DFT results

Within DFT-r2SCAN, HfV3Ru4 [P4/mmm, tetragonal] is found to have a density of electronic states g(E) within roughly 0.2 eV on either side of the Fermi level of 0.742 states/eV per atom, a spin polarisation near the Fermi level of 52.57 % and a maximum local spin moment of 1.708 μB.
CaZnIn [C2/m, monoclinic] was studied in r2SCAN+SOC, where its density of electronic states g(E) within roughly 0.2 eV on either side of the Fermi level equals 0.361 states/eV per atom.
Within DFT-r2SCAN, AuInAg2 [P4mm, tetragonal] (remark: doubtful) is found to have a mean Fermi speed of 11.16 10⁵ m/s.
Within HSEsol, Zr2N [I41/amd, tetragonal] (remark: without LO-TO splitting) is found to have a maximum zone-center phonon frequency (no LO-TO splitting) of 559 cm^-1.
Within DFT-HSE06, Nb2BC [Amm2, orthorhombic] (on the lattice of V2BC) (remark: without LO-TO splitting) is found to have a maximum zone-center phonon frequency (no LO-TO splitting) of 843 cm^-1.
Within DFT-HSE06, PdNiGe [P4/nmm] (-0.5% uniaxial strain along [001]) is found to have a mean atomic volume of 13.4 Å^3/atom.
When unstrained ZnAl2O4 (Fd-3m) is measured, the highest zone-centre phonon is 758 cm⁻¹ (single crystal, Raman). gahnite (ZnAl2O4) (-3% biaxial strain in the (110) plane, other dimensions held) was studied in DFT-PBEsol (remark: without LO-TO splitting), where its maximum zone-center phonon frequency (no LO-TO splitting) equals 812 cm^-1.
V4AlC2P [P-6m2] was studied in DFT-PBEsol, where its compression modulus equals 205 GPa.
Within DFT (LDA), LiPbIrH6 [F-43m, cubic] is found to have an electron effective mass of 0.44 m₀.
LaSc2N [R-3m] was studied in MACE-MPA-0 (machine-learned potential), where its ΔEf equals -0.87 eV per atom.
Na2CdSiS3Te [Cm] was studied in DFT-r2SCAN (remark: without LO-TO splitting), where its maximum zone-center phonon frequency (no LO-TO splitting) equals 538 cm^-1.
Within AM05, CoPdNi2N [P4/mmm, tetragonal] (remark: not the ground state) is found to have a magnetic moment of 0.00 μB per atom.
Within MACE-MPA-0 (machine-learned potential), Mo2SnN [P63/mmc, hexagonal] is found to have a ΔEf of -0.03 eV per atom.
Ba2ZrPbO6 [Fm-3m, cubic] (-1% uniaxial strain along [111]) was studied in DFT-PBEsol, where its lowest q = 0 optical phonon frequency ν_opt (minus sign if imaginary) equals -107.6 cm^-1, its direction-averaged optical dielectric constant equals 5.202, its orientationally averaged refractive index in the long-wavelength limit equals 2.281 and its optical birefringence (extraordinary minus ordinary) equals -0.010.
Within DFT-r2SCAN, NaAlAsH [P63mc, hexagonal] (at 12 GPa) is found to have a mean atomic volume of 15.0 Å^3/atom.
Measurements on Na3InP2 (P21/c) find a band gap of 1.37 eV (powder, UV-Vis reflectance). Within DFT-HSE06, Na3InP2 [Ibam] is found to have a computed direct gap Eg,dir of 1.523 eV.
CsMgCuSe2 [Cmme, orthorhombic] was studied in DFT (LDA) (remark: doubtful), where its orientationally averaged effective hole mass (harmonic average) equals 0.836 m₀.
normal spinel MgAl2O4 (-4.5% uniaxial strain along [111], other dimensions held) was studied in DFT-HSE06, where its computed energy band gap equals 7.40 eV.
In experiments on unstrained GaSe (γ, R3m), the highest zone-centre phonon is 307.4 cm⁻¹ (single crystal, 298 K, A1 mode, Raman scattering). Within r2SCAN+D3(BJ), gamma-GaSe (-1% uniaxial strain along [1-100]) (remark: without LO-TO splitting) is found to have a maximum zone-center phonon frequency (no LO-TO splitting) of 312 cm^-1.
Within DFT-HSE06, NiCr2SnO6 [R3, rhombohedral] is found to have a mean atomic volume of 10.3 Å^3/atom.
In experiments on unstrained AgAlO2 (R-3m), the optical gap is 3.6 eV (powder, diffuse reflectance). Within DFT-PBEsol, delafossite AgAlO2 [R-3m, rhombohedral] (+1% biaxial strain in the (0001) plane, other dimensions held) is found to have a computed energy band gap of 1.51 eV.
Within DFT-HSE06, ZnHg4S2Te3 [R3m, rhombohedral] is found to have a computed energy band gap of 0.00 eV.
Within GFN1-xTB (tight binding), InAl4As4Sb [I-4m2, tetragonal] is found to have a mean atomic volume of 23.2 Å^3/atom.
MoC [Cmcm, orthorhombic] (at 4 GPa) was studied in r2SCAN+SOC, where its density of electronic states g(E) within roughly 0.2 eV on either side of the Fermi level equals 0.469 states/eV per atom and its mean Fermi speed equals 6.132 10⁵ m/s.